According to r²SCANh, demicheleite-(Cl) (BiClS) has a calculated band gap of 2.80 eV. When it is measured, the band gap is 1.89 eV (experimental value quoted from Springer Materials).

At the r²SCAN0 level, BaMn2P2 (I4/mmm) shows a Debye temperature of 312 K. In the lab, it shows a Debye temperature of 348 K (ThCr2Si2-type tetragonal, single crystal, calorimetric, low-temperature heat capacity).

At the PBE0 level, otavite (CCdO<sub>3</sub>) (R-3c, No. 167) shows a volume of 11.6 Å³/atom. Experimentally, CCdO3 (R-3c) has a volume of 11.39 Å³/atom (diffraction).

According to hybrid DFT (HSE06), BaZnF4 (Cmc21) has a lattice constant a of 4.187 Å, a lattice constant b of 14.796 Å and a lattice constant c of 5.899 Å. As measured, it has a = 4.191, b = 14.513, c = 5.835 Å (10 K, synchrotron powder diffraction, on the paper's own axes).